Computed values

According to PW91, Al2AsSb (space group Pmn21) has an electron band mass of 0.40 m₀.
According to rVV10, a freestanding sheet of CdCl2-type cobalt chloride (space group #166) (2-layer) has an IP of 6.59 eV.
According to GGA-PBE, CdZnNbVO7 (space group #1) has a formation enthalpy of -2.08 eV atom⁻¹.
According to DFT-LDA, a neutral arsenic vacancy (V_{As}) in Ga2AlN2As (space group #156) (24-atom supercell, referenced to the pure elements) (remark: doubtful: it includes the strain energy of another functional's geometry) has a formation energy E_f of -0.68 eV.
According to HSE06@PBE, RbInBr4 (space group P21/c) has a calculated E_gap of 2.96 eV.
According to GGA-PBE, a phosphorus dopant on a selenium site (P_{Se}) (2-fold site) in Ba3SrH6N2Se12 (space group #174) (1 of 12 replaced) has an energy of substitution of 0.63 eV.
At the MACE-MPA-0+D3(BJ) (machine-learned potential) level, InGaSe2 (space group #31) shows a K0 of 32 GPa.
At the PET-MAD-S 1.6 (machine-learned potential) level, the (100) surface of ZrTa2 (space group I4/mmm) (5.0 Å film) shows an E_surf of 2.24 J m-2.
At the r²SCAN level, the HfTiSi2(010) surface (space group #11) (t_film = 9.3 Å) shows a calculated E_gap of 0.00 eV.
According to GGA-PBE, Cu3Rh (space group #221) has a near-Fermi-level density of states (DOS, window half-width ≈ 0.4 eV) of 0.800 states/eV per atom, a highest zone-center phonon frequency of the computed cell of 238.9 1/cm and an enthalpy of mixing ΔH_mix with respect to pure Fm-3m rhodium and Fm-3m copper of 47.68 meV atom⁻¹.
At the DFT-LDA level, a freestanding sheet of GeTiO3 shows an E_vac − E_CBM of 4.10 eV.
At the HSE06@PBE level, the (010) surface of LiBO2 (space group P21/c) (8.7 Å film) shows an E_vac − E_CBM of 0.88 eV.
At the r²SCAN level, a freestanding sheet of LuTlAsCl (space group #160) (2-layer) (remark: doubtful) shows an E_vac − E_CBM of 3.62 eV.
At the SevenNet-0 (machine-learned potential) level, the (001) facet of hafnium titanate (HfTiO4) (space group #4) (t_film = 5.0 Å) shows an E_surf of 2.17 J m-2.
At the DFT-LDA level, the InBAs2(11-20) surface (space group #160) (t_film = 7.5 Å) shows an E_vac − E_CBM of 4.57 eV.
At the GGA-PBEsol level, a neutral In vacancy (site 1 of 4) in In2GaN3 (space group P3m1) (36-atom cell, from the pure elements) shows a formation energy E_f of 6.22 eV.
According to GGA-PBEsol, PtAuSnGe7 (space group #1) has a ΔH_mix relative to PtAuSn8 (C222) and PtAuGe8 (C222) of 10.34 meV atom⁻¹.
At the PBE+D3(BJ) level, a freestanding sheet of Bi2InSbTe6 (space group #8) (2-layer) shows an average nearest-neighbour interatomic distance of 3.009 angstrom, an out-of-plane distance between the outermost atoms of 17.52 angstrom and an average layer-to-layer distance of 10.05 angstrom.
At the DFT-LDA level, a freestanding sheet of tungsten diselenide (WSe2) shows an IP of 5.34 eV.
According to optB88-vdW, a gallium dopant on a tin site (Ga_{Sn}) in zincblende SnGe (1 of 16 replaced) (remark: doubtful) has a near-Fermi-level density of states (DOS, window half-width ≈ 0.4 eV) of 0.118 states/eV per atom.
At the PBE0@PBE level, the (100) surface of HInO2 (space group Pmn21) (6.5 Å film) shows an IP of 8.41 eV.
At the DFT-LDA level, BaSrMoO4 (space group #107) shows a near-Fermi-level density of states (DOS, window half-width ≈ 0.4 eV) of 0.361 states/eV per atom.
According to DFT-LDA, a freestanding sheet of tungstenite (tungsten disulfide) (space group #194) (2-layer) has an E_vac − E_CBM of 4.17 eV. Measurements on WS2 (R3m) find an electron affinity of 3.62 eV (film, 1 layer, inverse photoemission with UPS).
According to DFT-LDA, CuIn2S4 (space group #141) (remark: doubtful) has a near-Fermi-level density of states (DOS, window half-width ≈ 0.4 eV) of 0.525 states/eV per atom.